{"formula": "Rb2SrCd2S4", "sg": "C2/m, no. 12", "case": "(001)-plane biaxial strain: +1%", "xc": "rev-vdW-DF2", "theoretical smallest direct gap [eV]": 1.532}
{"formula": "BaCa2As2", "sg": "P-3m1, no. 164", "case": "with the lattice vectors of BaCa2P2", "xc": "DFT-HSE06", "theoretical smallest direct gap [eV]": 2.157}
{"formula": "Ba6Se3TeS2", "sg": "C2/m, no. 12", "case": "(001)-plane biaxial strain: -2%", "xc": "DFT-HSE06", "theoretical smallest direct gap [eV]": 2.589}
{"formula": "SrO3", "sg": "Aea2, no. 41", "xc": "M11", "theoretical smallest direct gap [eV]": 10.22}
{"formula": "KLiCu2Br4", "sg": "I222, no. 23", "xc": "GW (G0W0@r²SCAN)", "theoretical smallest direct gap [eV]": 4.413}
{"formula": "Ca2ScNbO6", "sg": "Fm-3m, no. 225", "xc": "DFT-r2SCAN", "theoretical smallest direct gap [eV]": 3.277}
{"formula": "SiSn", "sg": "P-6m2", "case": "+2% biaxial strain in the (0001) plane", "xc": "M06-SX", "theoretical smallest direct gap [eV]": 0.410}
{"formula": "MgAl2SnO6", "sg": "R3, no. 146", "case": "(0001)-plane biaxial strain: +1%", "xc": "DFT-PBEsol", "theoretical smallest direct gap [eV]": 3.229}
{"formula": "r-boron nitride", "case": "+1% strain applied along the [11-20] axis", "measured": "BN (hexagonal layered, P63/mmc): smallest direct gap 6.36 eV (film, 300 K, photocurrent excitation spectroscopy)", "xc": "TASK", "theoretical smallest direct gap [eV]": 6.284}
{"formula": "RaAuSF", "sg": "P4/nmm", "xc": "DFT-r2SCAN", "theoretical smallest direct gap [eV]": 0.664}
{"formula": "CeOHI", "sg": "R-3m, no. 166", "xc": "r²SCAN+rVV10", "theoretical smallest direct gap [eV]": 0.833}
{"formula": "LiCd2AlSe4", "sg": "I-4, no. 82", "case": "under 2 GPa pressure", "xc": "WC", "theoretical smallest direct gap [eV]": 1.685}
{"formula": "gallium(I) iodide", "sg": "C2/m, no. 12", "xc": "r²SCAN+D3(BJ)", "theoretical smallest direct gap [eV]": 0.827}
{"formula": "HgGaBr4", "sg": "P-1, no. 2", "case": "under 4.5 GPa pressure", "xc": "DFT (LDA)", "theoretical smallest direct gap [eV]": 2.284}
{"formula": "CsLiHgSe2", "sg": "I-4m2, no. 119", "xc": "DFT-HSE06", "theoretical smallest direct gap [eV]": 1.759}
{"formula": "Na3HCl2", "sg": "P-3m1, no. 164", "xc": "DSH", "theoretical smallest direct gap [eV]": 7.416}
{"formula": "GeBi4Te7", "sg": "P-3m1, no. 164", "case": "shear strain of +3% between the [1-100] and [0001] directions", "measured": "unstrained GeBi4Te7 (P-3m1): band gap 0.21 eV (powder, temperature dependence of resistivity in the intrinsic region)", "xc": "B3PW91", "theoretical smallest direct gap [eV]": 1.345}
{"formula": "trititanium tetranitride", "sg": "C2/m, no. 12", "case": "with the lattice vectors of Hf3N4", "xc": "DFT-HSE06", "theoretical smallest direct gap [eV]": 1.793}
{"formula": "CuAgCdSnSe4", "sg": "I-4, no. 82", "xc": "revPBE0+SOC", "theoretical smallest direct gap [eV]": 1.160}
{"formula": "MgPb3Sn2S6", "sg": "P3m1, no. 156", "xc": "TASK", "theoretical smallest direct gap [eV]": 0.917}
{"formula": "MoSeTe", "sg": "R3m, no. 160", "case": "(0001)-plane biaxial strain: +3%", "xc": "vdW-DF-cx", "theoretical smallest direct gap [eV]": 1.107}
{"formula": "AgZnPO4", "sg": "I-4", "case": "+0.8% biaxial strain in the (001) plane", "xc": "PBEsol+U", "theoretical smallest direct gap [eV]": 2.250}
{"formula": "Ga4AlP5", "sg": "I-4", "case": "on the lattice of Ga4AlAs5", "xc": "M06-2X", "theoretical smallest direct gap [eV]": 4.368}
{"formula": "RaS2", "sg": "C2/c, no. 15", "case": "(001)-plane biaxial strain: -1.6%", "xc": "HISS", "theoretical smallest direct gap [eV]": 3.353, "energy relative to the unstrained cell [meV/atom]": 2.762, "mean in-plane stress, positive in tension [GPa]": -0.875}